Within TASK, orthorhombic Au₃BrI₂ in Imm2 is found to have a m_h* (harmonic average over directions) of 0.535 m0.
Within PBEsol, trirutile lithium hexafluorotitanate (remark: without LO-TO splitting) is found to have a highest-frequency Γ mode without LO–TO splitting of 700 cm⁻¹.
Within DD-r2SCANH, trigonal cadmium platinum fluoride (CdPtF₆) in P3̄1c is found to have a computed minimum vertical band gap of 6.818 eV.
Within HSE06, triclinic Sc₂BaS₄O₁₂ in P1̄ (on the lattice of BaSc2Se4O12) is found to have an average nearest-neighbor distance ⟨d_NN⟩ of 1.652 angstrom and an average nearest-neighbor distance at the 3-coordinate S site of 1.527 angstrom.
Within mBEEF, Mg2YbWO6 in R3 (remark: doubtful) is found to have a m_h* (harmonic average over directions) of 3.224 m0.
C14H10N4O4 in P-1 was studied in HISS, where its computed energy gap equals 4.9 eV.
trigonal niobium molybdenum telluride (NbMoTe₄) in P3̄m1 was studied in rev-vdW-DF2, where its DOS near E_F (about ±0.4 eV) equals 0.480 states/eV per atom.
Within PBEsol+DMFT, trigonal ordered HfVS₀.₅Se₃.₅ in P3m1 is found to have a maximum dynamically screened moment of a d shell in the paramagnetic state of 0.713 μB, an instantaneous d-shell moment (maximum over sites) of 1.901 μB and a mass enhancement m*/m of 1.722.
tetragonal AgInSe₂ (silver indium diselenide) in P4₂/m (-0.5% uniaxial strain along [100]) was studied in HSE06, where its c-axis lattice parameter equals 6.889 angstrom, its crystal density equals 4.142 g/cc, its average nearest-neighbor distance ⟨d_NN⟩ equals 2.523 angstrom, its minimum first-shell coordination distance d_min of Ag equals 2.490 angstrom, its longest Ag bond length in the first coordination shell equals 2.492 angstrom and its average lateral strain equals -0.055 %. In the lab, unstrained AgInSe2 (chalcopyrite, I-42d) shows a density of 5.81 g/cm³ (X-ray).
tetragonal intermetallic MnIr₃Al₂ in P4/mmm was studied in N12 (remark: not the ground state), where its computed energy gap equals 0.0 eV.
rhombohedral intermetallic V₃Cr₂ in R3̄m was studied in SevenNet-l3i5 (machine-learned potential), where its ΔH_f equals -0.1 eV/atom.
tetragonal barium iridium oxide (Ba₂IrO₄) in I4/mmm (+1% biaxial strain in the (001) plane) was studied in r2SCAN, where its lattice parameter a equals 4.049 angstrom, its c-axis lattice parameter equals 13.28 angstrom, its crystal density equals 8.097 g/cc, its average nearest-neighbor distance ⟨d_NN⟩ equals 2.215 angstrom, its minimum first-shell coordination distance d_min of Ba equals 2.663 angstrom and its longest Ba bond length in the first coordination shell equals 2.866 angstrom. In experiments on unstrained Ba2IrO4 (K2NiF4-type layered perovskite, tetragonal, I4/mmm), a = 4.03, c = 13.333 Å.
orthorhombic sodium cobalt chloride (NaCoCl₃) in Cmc2₁ was studied in HSE06+D3(BJ), where its computed energy gap equals 4.2 eV.
Within PET-OMat-S (machine-learned potential), tetragonal strontium magnesium zinc silicide (SrMgZnSi₂) in P4₂/mmc is found to have a ΔH_f of -0.3 eV/atom.
triclinic ZrS₂I₂ in P1̄ (+1% biaxial strain in the (001) plane) was studied in HSE06+D3, where its computed minimum vertical band gap equals 2.221 eV, its elastic strain energy equals 1.221 meV per atom and its ⟨σ_∥⟩ (tension positive) equals 0.616 GPa.
Within PBEsol, SmPt2Zn2 in P4/mmm (remark: doubtful) is found to have a DOS near E_F (about ±0.2 eV) of 2.402 states/eV per atom.